Calculated properties

* KScS2 in P63/mmc: r²SCAN+rVV10 net spin moment 0.00 Bohr magnetons per atom
* BaCdS$_{2}$ in Pnma: r²SCAN, without spin-orbit coupling, over all directions electron band mass 0.34 m₀
* Bi2Ge2O7 in C2/m: a calculation of effective masses (r²SCAN on HSE06's structure, without spin-orbit coupling) splitting between the spin-up and spin-down conduction band minima 0.00 eV, interband spacing to the next-higher band at the electron band edge 2.02 eV, smallest energy separation to the next band among states near the valence band maximum 1.13 eV, smallest principal effective mass of holes 0.93 m₀, largest principal effective mass of holes 5.05 m₀, energy separation between the VBM and the opposite-spin valence band edge 0.00 eV
* inverse perovskite Sr$_{3}$GeO in Pnma: an independent-particle absorption spectrum (r²SCAN, shifted to HSE06's gap) calculated offset of the absorption edge above E$_{g}$ 0.05 eV, birefringence Δn at 589 nm 0.075, refractive index at 589 nm 3.52
* Sn$_{2}$Sb$_{2}$Te$_{4}$S in P$\bar{3}$m1: HSE06+D3 E$_{form}$ -0.23 eV/atom
* Sr$_{3}$TiRuO$_{7}$ in I4mm: r²SCAN+U, with independent particles k (film, λ = 248 nm) 0.95, refractive index n of the film at 248 nm 2.20
* KTmS$_{2}$ in R$\bar{3}$m: the Hubbard-I limit (on PBEsol, with multiplets scaled to measurement) valency of the f-element ion within the Hubbard-I approximation 3, Hubbard-I excitation energy for fⁿ → fⁿ⁺¹ + valence-band hole 3.6 eV
* GaSnBi in I4mm, (001) surface plane: r²SCAN+rVV10 γ$_{surf}$ 0.44 J/m²
* β-ditantalum hydride, (113) surface plane: DFT (r2SCAN) γ$_{surf}$ 2.54 J/m²
* In2GeS in I-42d: HSE06 with spin-orbit coupling where it matters, at 300 K m*$_{DOS}$,h (HSE06) 1.90 m₀
* Rb$_{2}$Zn$_{3}$S$_{4}$ in Ibam: Meep, on r²SCAN with the gap of HSE06 efficiency η of a metalens zone (λ = 532 nm) 36.5 %
* PrCrTeO6 in P-31c: r²SCAN+U (remark: without scattering by spins) lattice thermal conductivity along the a axis at 300 K from the Boltzmann transport equation with r2SCAN+U 8.21 W/(m·K), b-axis κ$_{L}$ at 300 K from the phonon BTE with r2SCAN+U 8.21 W/(m·K), lattice thermal conductivity along the c axis at 300 K (BTE, r2SCAN+U) 6.71 W/(m·K), lattice thermal conductivity along the most conductive direction at 300 K (BTE, r2SCAN+U) 8.21 W/(m·K), average lattice thermal conductivity of the isotopically pure crystal at 300 K (BTE, r2SCAN+U) 7.76 W/(m·K)
* Sc3Ni2Zn9 in Immm, (011) surface, no spin: DFT (r2SCAN) γ$_{surf}$ 1.36 J/m²
* YAP (yttrium orthoaluminate): hybrid DFT (HSE06) lattice contribution to the thermal conductivity at 300 K, maximum over all directions (Boltzmann transport, HSE06) 11.88 W/(m·K)
* V$_{6}$CrGe in Pm$\bar{3}$: DFT (r2SCAN) net spin moment 0.01 Bohr magnetons per atom
* ScNiIn in Pmma: isotropic Eliashberg theory in r²SCAN r2SCAN superconducting transition temperature from isotropic Eliashberg theory 1.4 K